Ni2BaP2 [I4/mmm, tetragonal], (001) in-plane biaxial strain of +1.2%; CHGNet 0.3.0 (machine-learned potential); strain energy Es: 0.854 meV atom⁻¹; avg. in-plane stress (+ = tension): 0.486 GPa
Mg6TiO8 [Fm-3m]; DFT (PBEsol); low-frequency dielectric constant: 12.4
In3Sn [Pmmn]; DFT (r2SCAN) (remark: doubtful); atomic volume: 26.8 A^3/atom
tetragonal zirconium oxide; DFT (LDA); atomic volume: 10.7 A^3/atom; vs experimental value: volume 11.13 Å³/atom (diffraction)
WCoGe [P63mc], on the lattice of NbCoGe; DFT (r2SCAN); ρ0 × λ (∥ c): 8.471 10⁻¹⁶ Ω m²
SnHfGe2O8 [Pmmm, orthorhombic]; AM05; electron effective mass: 0.28 mₑ
Pt2TeSSe2 [C2/m]; rVV10; E_form: -0.34 eV per atom
TiHf2S5Se [Cm, monoclinic]; r2SCAN+rVV10; minimum optical phonon frequency ω_min at the Γ point (imaginary modes negative): 51.81 cm^-1
Sn3CuBa [I4mm, tetragonal]; hybrid DFT (HSE06) (remark: doubtful: it includes the strain energy of another functional's geometry); E_form: -0.42 eV per atom
Be2Cd3STe4 [Imm2]; DFT (PBEsol); atomic volume: 26.6 A^3/atom
TbMnCoSi2 [I-4m2]; PBEsol+SOC; theoretical band-gap energy: 0.00 eV
InAgAuPd [I-4m2, tetragonal]; DFT (PBEsol) (remark: without LO-TO splitting); highest optical phonon frequency at Γ: 169 cm^-1
SnCdAgCuS4 [I-4, tetragonal]; DFT (PBEsol); B0: 68 GPa
Ga2InZr [I-4m2, tetragonal]; MS1; E_form: -0.48 eV per atom
K5H4Br [Immm, orthorhombic], constrained to the K5H4Cl lattice; r2SCANh; theoretical lowest direct band-gap energy E_dir: 4.732 eV
rutile ruthenium oxide, ε = +1.5% along [100], all other strain components zero; AM05; density of electronic states g(E) within roughly 0.2 eV on either side of the Fermi level: 0.605 states/eV per atom; strain energy Es: 2.323 meV atom⁻¹; uniaxial stress (tension positive): 4.693 GPa
GaInTe2 [P3m1, trigonal], (0001) in-plane biaxial strain of -2.4%; PET-OMat-S+D3(BJ) (machine-learned potential); minimum optical phonon frequency ω_min at the Γ point (imaginary modes negative): 19.42 cm^-1
WTa2CN2 [Amm2, orthorhombic]; hybrid DFT (HSE06); density of electronic states g(E) within roughly 0.2 eV on either side of the Fermi level: 0.042 states/eV per atom
PbCdZn6Se8 [P-42m]; DFT (PBEsol); atomic volume: 24.8 A^3/atom
GaYN2 [R3m, rhombohedral], constrained to the ScGaN2 lattice; hybrid DFT (HSE06); theoretical band-gap energy: 2.73 eV
Zn4CdSe2Te3 [R3m, rhombohedral]; hybrid DFT (HSE06); unit-cell parameter a: 4.285 Å; c-axis lattice parameter: 52.46 Å; ρ: 5.461 g/cm3; mean nearest-neighbor separation: 2.565 Å
RbO2Cl [Cmcm, orthorhombic], constrained to the CsO2Cl lattice; DFT (PBEsol); mean clamped-ion dielectric constant: 2.385; direction-averaged n(0): 1.544
Zn3MgSe3Te [Amm2, orthorhombic], ε_biax = +3% in the (001) plane, all other strains zero; hybrid DFT (HSE06); theoretical band-gap energy: 2.00 eV
Pb5SnS4Se2 [P-3m1], +2.4% biaxial strain in the (11-20) plane, other dimensions held; hybrid DFT (HSE06); theoretical band-gap energy: 0.71 eV